orthorhombic LaYPd<sub>4</sub> (space group Cmcm, no. 63) by r2SCAN → volume 20 Å³/atom
rhombohedral Sr<sub>3</sub>Al<sub>2</sub>O<sub>6</sub> (space group R-3m, no. 166) by r2SCAN → formation energy -3.2 eV/atom; vs lab value: Sr3Al2O6 (Pa-3): formation enthalpy -844.79 kcal/mol (298 K)
orthorhombic CsCuZrS<sub>3</sub> (space group Cmcm, no. 63) by DD-r²SCANH with spin-orbit coupling → excess of the least direct gap over the band gap by DD-r2SCANH 0.00 eV
monoclinic Ba<sub>2</sub>SrY<sub>2</sub>Cu<sub>2</sub>PtO<sub>10</sub> (space group C2/m, no. 12), temperature: 300 by Boltzmann equation in PET-OMat, on a structure that the potential relaxed and DFT didn't (remark: without scattering by spins) → lattice thermal conductivity along b at 300 K by the Boltzmann equation in a learned potential 2.78 W/(m K), lattice thermal conductivity along c at 300 K by the Boltzmann equation in a learned potential 2.58 W/(m K)
ZnTe (space group F-43m) by full matrix elements in PBEsol, on HSE06's bands → electron mobility from full matrix elements 1300 cm²/(V s), hole mobility from full matrix elements 150 cm²/(V s)
AgInGeSe4 (space group I-4), temperature: 300, mass of: Ge, mass: 264.7 by Boltzmann equation in r²SCAN, with Ge's mass set to 264.7 → mean lattice thermal conductivity at 300 K by the Boltzmann equation in r2SCAN, with one element's mass changed 2.44 W/(m K), lattice thermal conductivity in its best direction at 300 K by the Boltzmann equation in r2SCAN, with one element's mass changed 2.46 W/(m K), lattice thermal conductivity in its worst direction at 300 K by the Boltzmann equation in r2SCAN, with one element's mass changed 2.43 W/(m K), ratio of the best direction's lattice thermal conductivity to the worst's at 300 K by the Boltzmann equation in r2SCAN, with one element's mass changed 1.01, mean lattice thermal conductivity with one isotope of each element at 300 K by the Boltzmann equation in r2SCAN, with one element's mass changed 2.48 W/(m K), mean width of the phonons, as a share of their frequency, at 300 K by the Boltzmann equation in r2SCAN, with one element's mass changed 1.64 %
2H-MoSe<sub>2</sub> by HSE06 → calculated band gap 1.5 eV; vs lab value: band gap 1.2 eV (single crystal, optical absorption)
1T-ZrTe<sub>2</sub> by PBEsol → resistivity at 300 K of a square wire 8 nm wide 66.9 μΩ cm
Li3As (space group P63/mmc) by HSE06+D3 → calculated band gap 1.0 eV
orthorhombic KEr<sub>4</sub>Ge<sub>4</sub> (space group Pnma, no. 62) by r2SCAN → formation energy -0.7 eV/atom
KZn4Sb3O12 (space group R3) by HSE06 → calculated least direct gap 3.95 eV, density 5.66 g/cm³, energy above competing phases -22 meV/atom
tetragonal KPb<sub>4</sub>S<sub>5</sub> (space group I4/m, no. 87), (310) facet by r²SCAN+rVV10 → work function 4.7 eV
monoclinic La<sub>2</sub>N<sub>2</sub>S (space group C2/c, no. 15) by r²SCAN+rVV10 → lattice thermal conductivity in its best direction at 300 K by the Boltzmann equation in r2SCAN 4.71 W/(m K)
LaNiZn11 (space group C2/m) by r2SCAN → plasma energy in r2SCAN 4.67 eV, resistivity at 300 K of a square wire 8 nm wide in r2SCAN 28.1 μΩ cm, phonon-limited resistivity at 77 K by Ziman's formula 4.66 μΩ cm, Drude lifetime of the electrons at 300 K in r2SCAN 9.1 fs, rise of the phonon-limited resistivity with temperature at 300 K in r2SCAN 0.350 % per K, ratio of the highest to the lowest resistivity by direction in r2SCAN 1.71
hexagonal Ta<sub>5</sub>Ge<sub>3</sub>B (space group P6<sub>3</sub>/mcm, no. 193) by r²SCAN, from the optical spectrum → plasma energy of the free electrons 3.72 eV
trigonal MgZn<sub>4</sub>Te<sub>5</sub> (space group P3m1, no. 156) by r²SCAN+rVV10 → lattice thermal conductivity in its best direction at 300 K by the Boltzmann equation in r2SCAN 12.42 W/(m K)
α-Li<sub>4</sub>Zn(PO<sub>4</sub>)<sub>2</sub> by r²SCAN+U → formation energy -2.5 eV/atom
rhombohedral Lu<sub>2</sub>(CN<sub>2</sub>)<sub>3</sub> (space group R-3c, no. 167) by r2SCAN → formation energy -0.9 eV/atom
cubic Ni<sub>3</sub>InN (space group Pm-3m, no. 221) by r²SCAN+rVV10 → net magnetic moment 0.0 μB/atom
orthorhombic Zn<sub>2</sub>TaN<sub>3</sub> (space group Cmc2<sub>1</sub>, no. 36) by r²SCAN+rVV10 → change of the mean refractive index with pressure 1.24 10⁻³ per GPa, largest stress-optic coefficient 9.50 per TPa, largest acousto-optic figure of merit for longitudinal sound 1.61 10⁻¹⁵ s³/kg, largest Brillouin figure n⁷p²/ρv 129.6 10⁻⁹ m² s/kg
C5N4 (space group R3c) by HSE06 → calculated least direct gap 7.71 eV
rhombohedral MnFe<sub>8</sub> (space group R-3, no. 148), (12-32) facet by r2SCAN → surface energy 2.2 J/m2
ZnGa2GeN4 (space group Pmn21), temperature: 300, grain: 20 by Boltzmann equation in PBEsol → mean lattice thermal conductivity at 300 K by the Boltzmann equation in PBEsol 92.60 W/(m K), lattice thermal conductivity in its worst direction at 300 K by the Boltzmann equation in PBEsol 89.20 W/(m K), ratio of the best direction's lattice thermal conductivity to the worst's at 300 K by the Boltzmann equation in PBEsol 1.09, mean width of the phonons, as a share of their frequency, at 300 K by the Boltzmann equation in PBEsol 0.43 %, share of the lattice thermal conductivity that is tunnelling between modes at 300 K by the Boltzmann equation in PBEsol 0.23 %, mean lattice thermal conductivity in grains of 20 nm at 300 K by the Boltzmann equation in PBEsol 9.67 W/(m K)
hexagonal ZrAuGa (space group P-6m2, no. 187), gap: HSE06 by Meep, on r²SCAN → mask's difference in best focus between two pitches 8.3 nm, contrast of the mask's dense lines 93.0 %
monoclinic fergusonite LuNbO<sub>4</sub> by HSE06 → calculated least direct gap 5.42 eV, density 7.73 g/cm³, energy above competing phases -90 meV/atom
La2AlGe2 (space group C2/c) by r²SCAN+rVV10 → density 6.16 g/cm³, energy above competing phases 55 meV/atom, cohesive energy 4.88 eV/atom, states at Fermi level 0.48 per eV per atom
β-HgO<sub>2</sub> by HSE06 → net magnetic moment 0.0 μB/atom
Sc2MgN (space group P63/mmc) by r2SCAN → largest atomic moment 0.18 μB, magnetisation 0.00 T, size of the spin polarisation at Fermi level 0.00 %, lead of parallel spins over the best other order -5 meV per magnetic atom
tetragonal Tl<sub>2</sub>CdGeTe<sub>4</sub> (space group I-42m, no. 121) by HSE06 with spin-orbit coupling where it matters, at 300 K → density-of-states mass of the electrons in HSE06 0.65 mₑ
hexagonal CuAs (space group P6<sub>3</sub>/mmc, no. 194) by r2SCAN → resistivity at 300 K of a square wire 8 nm wide in r2SCAN 25.5 μΩ cm
orthorhombic Ba<sub>5</sub>Al<sub>6</sub>O<sub>14</sub> (space group Cmc2<sub>1</sub>, no. 36), (001) facet by r2SCAN (remark: may be polar) → surface energy 0.9 J/m2
SrGa3Ge (space group I4mm) by LDA → shear modulus 25 GPa, Young's modulus 65 GPa